First-principles data

compound & symmetry & case & expt. & method & remark & result \\
\hline
Mg2ZnSe2Te & I-4m2 & - & - & DFT (PBEsol) & - & ρ 4.092 g/cc; average nearest-neighbor distance 2.561 Å; a-axis lattice constant 4.230 Å; unit cell dimension c 18.12 Å; mean Mg-site bond distance (CN = 4) 2.660 Å \\
Cr2FeN & P63/mmc & - & - & HSE06 hybrid DFT & - & density of states N(E) averaged over approximately E$_F$ ± 0.2 eV 0.561 states/eV per atom \\
Au5Ag4 & I4/mmm & - & - & DFT (PBEsol) & - & E$_{form}$ -0.05 eV per atom \\
Nb4Si4BiSb3 & I4mm & - & - & r2SCAN meta-GGA & - & E$_{form}$ -0.39 eV per atom \\
ScPtCu2 & P4/mmm & - & - & HSE06 hybrid DFT & - & density of states N(E) averaged over approximately E$_F$ ± 0.2 eV 0.458 states/eV per atom; Fermi-surface average of v$_F$ 6.051 10⁵ m/s \\
Co$_3$MnHf$_2$ & P6$_3$/mmc & - & - & r2SCAN meta-GGA & not the ground state & cell volume per atom 14.0 A^3/atom \\
HfTa$_3$O$_8$ & P2/c & - & - & r2SCAN meta-GGA & - & ρ 11.38 g/cc; average nearest-neighbor distance 2.116 Å; a-axis lattice constant 6.159 Å; length of lattice vector b 6.954 Å; unit cell dimension c 6.130 Å; conventional unit-cell parameter β 109.3 degrees \\
AlNiPdTi & P-6m2 & - & - & DFT (PBEsol) & - & density of states N(E) averaged over approximately E$_F$ ± 0.2 eV 0.732 states/eV per atom \\
Sr3SnS & Pm-3m & - & - & optB88-vdW & - & shear modulus (VRH average) 24.42 GPa; VRH Young's modulus 60.01 GPa; single-crystal elastic constant C11 92.36 GPa; single-crystal elastic constant C12 9.12 GPa; single-crystal elastic constant C44 16.83 GPa; Poisson's ratio (Voigt–Reuss–Hill average) 0.229 \\
CaMgAu4 & F-43m & - & - & DFT-LDA & - & density of states N(E) averaged over approximately E$_F$ ± 0.2 eV 0.542 states/eV per atom \\
Hf4Ti2SiGe3 & Amm2 & +1.2% uniaxial strain along [100] & - & DFT (PBEsol) & - & calculated band-gap energy 0.00 eV \\
YTeCl & - & atomically thin sheet & - & DFT (PBEsol) & doubtful & E$_{vac}$ − E$_{VBM}$ 5.95 eV \\
ReMo$_2$S$_4$Se$_2$ & Cm & (001)-plane biaxial strain: +1.5% & - & r²SCAN+D3(BJ) & - & maximum distance from Se to its first-shell neighbors 2.534 Å; relative change in the (001) interplanar spacing -0.604 % \\
Sr$_2$Te$_3$ & P-1 & - & - & AFQMC & - & E$_{coh}$ per atom 3.578 eV per atom \\
Al$_8$NiCoRh$_6$ & I4/mmm & (001)-plane biaxial strain: +1.5% & - & HSE06 hybrid DFT & - & density of states N(E) averaged over approximately E$_F$ ± 0.4 eV 0.236 states/eV per atom; E$_{strain}$ 7.359 meV/atom; average in-plane normal stress (+ tensile, − compressive) 5.977 GPa \\
IrGe & P6$_3$/mmc & - & IrGe (Pnma): volume 15.37 Å³/atom (diffraction) & DFT (PBEsol) & - & cell volume per atom 16.0 A^3/atom \\